DFT results

compound; space group; system; theory; remark; calculated band-gap energy [eV]; measured
tetragonal CoRu4Ta2Ti3; P4mm; (110) facet, film 6.4 angstroms in thickness; LDA; -; 0.00; -
rhombohedral Cu3Au2; R-3m; (0001) facet, film 10.7 angstroms in thickness; PBEsol; -; 0.00; -
tetragonal W2Nb5Ta; I4/mmm; (100) facet, film 11.4 angstroms in thickness; HSE06; -; 0.00; -
AgZnVO4; -; (100) film, about 8 Å thick, with Se for the outermost O; HISS; -; 2.72; -
tetragonal La2AsTe; P4/mmm; (110) facet, film 15.6 angstroms in thickness; HSE06; -; 0.00; -
monoclinic SnPb4Se2Te3; Cm; -; r2SCAN; -; 0.76; -
Sc2Y3; -; (001)-cut slab, approximately 8 Å in thickness, {11-21}-oriented with respect to the parent hexagonal axes; HSE06; -; 0.00; -
rhombohedral AgW6; R-3; (10-10) facet, film 10.3 angstroms in thickness; r2SCAN; -; 0.00; -
monoclinic SnTiHfS6; Cm; -; HISS; -; 1.66; -
Y2Al3Si2; C2/m; -; LDA; -; 0.00; -
monoclinic AuNb4; C2/m; (100) facet, film 6.7 angstroms in thickness; HSEsol; -; 0.00; -
tetragonal CdSe (cadmium selenide); P42/mnm; -; revTPSS; -; 0.94; CdSe (hexagonal): band gap 1.75 eV (A valence band)
monoclinic ZnPdAgCa2; C2/c; -; HSE06; -; 0.00; -
tetragonal NiFr2H4; I4/mmm; -; mBJ; -; 1.87; -
monoclinic RhTi2Si2; C2/m; (001) facet, film 7.9 angstroms in thickness; vdW-DF2; -; 0.00; -
YAgS2; P-421m; (001) surface, 16.3 Å film; r2SCAN; -; 1.95; -
FeSi; Pm-3m; (110) surface, 5.8 Å film; r2SCAN; -; 0.00; bulk FeSi (cubic B20, P213): band gap 0.07 eV (single crystal, infrared reflectivity)
trigonal SnYSbO6; P-31m; -; B1WC; -; 3.43; -
tetragonal ZnLaSi; I-4m2; (100) facet, film 4.2 angstroms in thickness; HSE06; -; 0.29; -
tetragonal Rb2CrCl4 (dirubidium tetrachlorochromate); I4/mmm; (100) facet, film 9.9 angstroms in thickness; PBEsol; -; 0.00; -
Ir2Si; Pnma; (001) surface, 3.8 Å film; HSE06; doubtful; 0.25; -
rhombohedral Zn2Pt3; R-3m; (10-11) facet, film 7.3 angstroms in thickness; PBEsol; -; 0.00; -
monoclinic Cu2USr2S5; C2/m; (010) facet, film 5.9 angstroms in thickness; HSE06; -; 1.11; -
tetragonal PdCoTi4; P4/mmm; (110) facet, film 8.5 angstroms in thickness; r2SCAN; -; 0.00; -
triclinic RuZr3Hf3S; P1; -; HSE06; -; 0.00; -
rhombohedral Sn2CdZnO6; R3; -; B1WC; -; 2.54; -
tetragonal Ba2Ca2SbBiS; I4mm; -; HSEsol; -; 1.03; -
trigonal GeGaSbSe; P3m1; -; r2SCAN+D3(BJ); -; 0.52; -
monoclinic Sn4Ge6S2Te7Se; Pm; -; HSE06; -; 0.33; -
AlMn2Si; -; (100)-cut slab, thickness ≈ 8 Å, indices referred to the ordered cell, Ga substituted for the outermost Al; PBEsol; -; 0.00; -
tetragonal Ir3Ge; I4/mcm; -; TM; -; 0.00; -
tetragonal Mo3V5; P4/mmm; (110) facet, film 6.4 angstroms in thickness; HSE06; -; 0.00; -